r2SCAN predicts that tetragonal magnesium lithium tin selenide MgLi2SnSe4 (I-4, tetragonal) has a calculated smallest direct gap of 2.297 eV. When MgLi2SnSe4 (orthorhombic diamond-like, Pmn21) is measured, the band gap is 2.62 eV (powder, 300 K, UV-vis-NIR diffuse reflectance).
PBEsol+D3(BJ) predicts that InGa7Se7S (P3m1) (+2% biaxial strain in the (0001) plane) has an electron effective mass of 0.10 electron masses.
MACE-MPA-0 (machine-learned potential) gives Y2SO6 (I-42m) a bulk modulus of 125 GPa.
r2SCAN predicts that BaCo4O7 (P63/m) (remark: not the ground state) has a volume of 12.0 Å³ per atom.
evGW0@r2SCAN gives BaTa2Se2S4 (Cm) (at 0.5 GPa) a calculated band gap of 2.07 eV.
r2SCAN predicts that monoclinic cobalt ruthenium phosphide CoRuP2 (P21/m, monoclinic) has a lattice constant a of 5.193 Å, a lattice constant b of 3.331 Å, a lattice constant c of 5.797 Å, a density of 7.351 g/cm³, a mean distance to the nearest neighbour of 2.259 Å and a β of the conventional cell of 90.08 °.
LDA gives Pb3CdS2Se2 (R3m) a calculated band gap of 0.45 eV.
LDA predicts that RbPbBr3 (R-3c) (remark: doubtful: it includes the strain energy of another functional's geometry) has a formation energy of -1.46 eV per atom.
PBEsol gives tetragonal barium technetium selenide Ba2TcSe4 (I4/mmm, tetragonal) (under biaxial strain of +2.4% in the (100) plane, other dimensions fixed) a density of states within about 0.2 eV of the Fermi level of 0.677 states/eV per atom, an energy relative to the unstrained cell of 11.16 meV/atom and a mean in-plane stress, positive in tension of 2.696 GPa.
PBEsol gives orthorhombic Fe-Co-Pd compound Fe2CoPd (Cmmm, orthorhombic) (biaxial ε∥ = +1%, (001) plane) a volume of 12.2 Å³ per atom.
SCAN predicts that monoclinic Y2C3N6 (C2/m, monoclinic) (under biaxial strain of +2.4% in the (001) plane, other dimensions fixed) has an electron effective mass of 0.80 electron masses.
rVV10 gives monoclinic hafnium zirconium platinum telluride HfZrPtTe6 (Cm, monoclinic) a formation energy of -0.59 eV per atom.
PBEsol predicts that trigonal strontium copper zinc arsenide Sr3Cu2Zn2As4 (P-3m1, trigonal) has a formation energy of -0.74 eV per atom.
LAK predicts that orthorhombic MoSi2 (molybdenum disilicide) (Pnma, orthorhombic) (remark: doubtful: it includes the strain energy of another functional's geometry) has a formation energy of -0.38 eV per atom. Measurements on MoSi2 (I4/mmm) find a formation enthalpy of -131.9 kJ/mol (298 K).
rMS-RPBEl gives hexagonal calcium palladium phosphide CaPdP (P63/mmc, hexagonal) (biaxial ε∥ = +1%, (10-10) plane) a volume of 20.7 Å³ per atom.
HSE06 gives PbZrTi2O7 (P21/m) a calculated smallest direct gap of 3.910 eV.
PET-MAD-S 1.6 (machine-learned potential) gives alpha-tungsten trioxide (P4/nmm, tetragonal) (+0.75% shear, axes [001] and [100]) an energy relative to the unstrained cell of 0.146 meV/atom and a shear stress of 0.422 GPa.
TM predicts that tetragonal strontium rhodium cobalt silicide Sr2RhCoSi2 (P-4m2, tetragonal) (biaxial ε∥ = +2.4%, (001) plane) has a density of states within about 0.2 eV of the Fermi level of 0.586 states/eV per atom.
r2SCAN+D3(BJ) predicts that Al2TeSe (P3m1) has a volume of 27.9 Å³ per atom.
r2SCAN predicts that trigonal Hg2ZnSeTe2 (P3m1, trigonal) has a volume of 31.2 Å³ per atom.
BEEF-vdW predicts that hexagonal Y-Pt-Ni compound Y3Pt2Ni3 (P-62m, hexagonal) has a volume of 19.0 Å³ per atom.
MACE-MPA-0 (machine-learned potential) gives triclinic K2H4SnS2O10 (P-1, triclinic) (remark: without LO-TO splitting) a highest zone-center phonon of 3346 cm⁻¹.
OFR2 predicts that orthorhombic radium strontium rhodium oxide RaSr2RhO5 (Immm, orthorhombic) (in the unit cell of BaSr2RhO5) (remark: doubtful: the average over energy may be far from the value at the Fermi level itself, and can even change the other way) has a density of states within about 0.2 eV of the Fermi level of 0.449 states/eV per atom.
HSE06 gives RbLi2YCl6 (R-3) (remark: doubtful) an electron effective mass of 1.87 electron masses.